Simulation summary

DFT (PBE) predicts that PtCu₃ (Pm-3m) has a formation energy of -0.1 eV/atom. Experiment gives it a formation enthalpy of -43.2 kJ/mol.

r2SCAN meta-GGA gives Ge2Sb2Te5 (P1) (P1 order with 50% unlike pairs) (remark: doubtful: it includes the strain energy of another functional's geometry) a formation energy of -0.1 eV/atom. As measured, Ge2Sb2Te5 (layered tetradymite-like, P-3m1) has a formation enthalpy of -96.16 kJ/mol (298 K, silver-saturated, extrapolated from 455-505 K, EMF of galvanic cells).

PBE+U gives Cs4Rb2Fe2O5 (C2/m) a formation energy of -1.4 eV/atom.

DFT-LDA predicts that Ag₂Ga₂Se₃Te (P3m1) (remark: doubtful: it includes the strain energy of another functional's geometry) has a formation energy of 0.0 eV/atom.

PET-OMat-S (machine-learned potential) predicts that RhCu₂ (P-3m1) has a formation energy of 0.0 eV/atom.

LAK gives ordered MoS₁.₅Se₀.₅ (P3m1) (remark: doubtful: it includes the strain energy of another functional's geometry) a formation energy of -0.8 eV/atom.

SCAN predicts that CdCu3S2Se2 (P3m1) (remark: doubtful: it includes the strain energy of another functional's geometry) has a formation energy of -0.3 eV/atom.

DFT (PBE) predicts that ReMoO₆ (P4mm) has a formation energy of -1.8 eV/atom.

MACE-MPA-0 (machine-learned potential) predicts that Pb₂NbSnS₆ (P4/mmm) has a formation energy of -0.3 eV/atom.

DFT (PBE) gives Ba3HfSn2O9 (P4/mmm) a formation energy of -2.6 eV/atom.

SevenNet-l3i5 (machine-learned potential) predicts that Ru₁₁Pt (Pmm2) has a formation energy of 0.0 eV/atom.

optB88-vdW gives anatase HfO2 (I41/amd) a formation energy of -3.9 eV/atom. Measurements on HfO2 (monoclinic, P21/c) find a formation enthalpy of -1144.7 kJ/mol (298 K).

DFT (PBEsol) gives Sr₂CdWO₆ (Imm2) a formation energy of -2.4 eV/atom.

DFT (PBE) predicts that ordered Hf₀.₄Zr₀.₆O₂ (R-3m) has a formation energy of -3.4 eV/atom.

r2SCAN meta-GGA predicts that MnNiTe₂ (P-3m1) (remark: doubtful: it includes the strain energy of another functional's geometry) has a formation energy of -0.3 eV/atom.

r²SCAN+rVV10 predicts that B₂NSb (P-6m2) has a formation energy of 1.6 eV/atom.

DFT-LDA predicts that Cs2Ba2Cl5Br (Cmmm) (remark: doubtful: it includes the strain energy of another functional's geometry) has a formation energy of -2.5 eV/atom.

MACE-MPA-0 (machine-learned potential) gives RuFeSe₄ (P2/m) a formation energy of -0.3 eV/atom.

AM05 gives rock-salt VH (Fm-3m) a formation energy of -0.3 eV/atom.

DFT-LDA predicts that BiAs₃Se₂Te₄ (R3m) (remark: doubtful: it includes the strain energy of another functional's geometry) has a formation energy of -0.1 eV/atom.

DFT (PBEsol) gives Ag₂H₆SeSO₁₀ (P1) a formation energy of -0.9 eV/atom.

SevenNet-0 (machine-learned potential) predicts that HfMo₃N₄ (Cmmm) (remark: doubtful: it relaxed to a cell whose proportions differ from the given one's by over 8%) has a formation energy of -0.6 eV/atom.

DFT (PBE) gives TiSiO4 (F-43m) (remark: doubtful: it includes the strain energy of another functional's geometry) a formation energy of -2.8 eV/atom.

BLYP gives W2Mo2Se3Te5 (P3m1) (remark: doubtful: it includes the strain energy of another functional's geometry) a formation energy of -0.2 eV/atom.